Simulation summary

1. RbLiS (P4_2/mmc): PET-OMAD-S (machine-learned potential) volume per atom 29 Å^3/atom; vs experiment: RbLiS (P4/nmm): volume 23.67 Å³/atom (diffraction)
2. Cu2InAlOSe3 (P1): DFT (r2SCAN) volume per atom 20 Å^3/atom
3. Ge5C3 (R3m): MS0 volume per atom 15 Å^3/atom
4. AgCa (Cmcm): DFT (PBEsol) volume per atom 26 Å^3/atom; vs experiment: volume 27.22 Å³/atom (diffraction)
5. YPd2AgGa2 (P-3m1): r2SCAN-L volume per atom 18 Å^3/atom
6. Ga2TeSe2 (Cm): rVV10 volume per atom 28 Å^3/atom; vs experiment: Ga2TeSe2 (I41md): volume 28.26 Å³/atom (diffraction)
7. Al3RhZr3Ge2 (P-62m): PET-OMat-S (machine-learned potential) volume per atom 18 Å^3/atom
8. LiAuCa (Imm2), at 3 GPa: hybrid DFT (HSE06) volume per atom 21 Å^3/atom